compound; symmetry; case; method; remark; highest optical phonon frequency at Γ [1/cm]; experiment
WC-type ZrSe; -; -; AM05; without LO-TO splitting; 241; -
NbHfC; Fmmm, No. 69; -; PET-OMat-S (machine-learned potential); without LO-TO splitting; 433; -
BaSn2O3; C2/c; +0.75% shear strain between [001] and [010]; DFT-PBEsol; without LO-TO splitting; 597; -
V2MgO6; C2/m, No. 12; P = 4 GPa; DFT-r2SCAN; without LO-TO splitting; 951; V2MgO6 (monoclinic brannerite-type, C2/m) at ambient pressure: highest zone-centre phonon = 922 cm⁻¹ (powder, 300 K, Raman)
CuNbHf; P4/nmm, No. 129; -; HSE12; without LO-TO splitting; 243; -
α-CF4; C2/c, No. 15; P = 2 GPa; r2SCAN+D3(BJ); without LO-TO splitting; 1302; -
AgSbS; C2/m, No. 12; -; DFT-PBEsol; without LO-TO splitting; 258; -
BaIr; R-3m; -; DFT-PBEsol; without LO-TO splitting; 125; -
FeV3; Pm-3n, No. 223; under biaxial strain of -2.25% in the (001) plane, other dimensions fixed; DFT-PBEsol; without LO-TO splitting; 390; -
Sc3Co2Ga; P4/mmm; -3.6% uniaxial strain along [001], other dimensions held; DFT-r2SCAN; without LO-TO splitting; 299; -
Mg2Hg5S7; R3m; +1.5% shear strain between [0001] and [1-100]; DFT-HSE06; without LO-TO splitting; 381; -
9R-BaSiO3; -; -1.5% uniaxial strain parallel to [1-100]; DFT-r2SCAN; without LO-TO splitting; 806; -
chalcopyrite CdSiAs2; -; +1.5% shear, axes [110] and [001]; B3LYP+SOC; without LO-TO splitting; 373; -
Ti2CuAl3; R-3m; +2.25% biaxial strain in the (11-20) plane, other dimensions held; DFT-r2SCAN; without LO-TO splitting; 507; -
Si4C3Ge; P-43m, No. 215; P = 6 GPa; DFT-PBEsol; without LO-TO splitting; 676; -
InCoSc2; P4/mmm, No. 123; under biaxial strain of -1.5% in the (100) plane; DFT-PBEsol; without LO-TO splitting; 265; -
hexagonal La2O3; P-3m1, No. 164; +1% uniaxial strain parallel to [1-100]; DFT-PBEsol; without LO-TO splitting; 438; unstrained La2O3 (P-3m1): highest zone-centre phonon = 408 cm⁻¹ (single crystal, Raman spectroscopy)
In4P3Bi; P-43m, No. 215; -; DFT-PBEsol; without LO-TO splitting; 287; -
LiCsGeF6; P312, No. 149; -; SevenNet-l3i5 (machine-learned potential); without LO-TO splitting; 565; -
HgCd3S2Se2; R3m, No. 160; under biaxial strain of +3% in the (10-10) plane, other dimensions fixed; DFT-PBEsol; without LO-TO splitting; 259; -
CuAl2-type CuIn2; I4/mcm, No. 140; -; DFT-r2SCAN; without LO-TO splitting; 165; -
ZnCuIr2; P4mm, No. 99; +1.5% uniaxial strain parallel to [100]; MACE-MPA-0 (machine-learned potential); without LO-TO splitting; 197; -
BaAgAuS2; Cmme; -; DFT-PBEsol; without LO-TO splitting; 342; -
CdBe3Se2Te2; R3m, No. 160; -; PET-MAD-S 1.6 (machine-learned potential); without LO-TO splitting; 543; -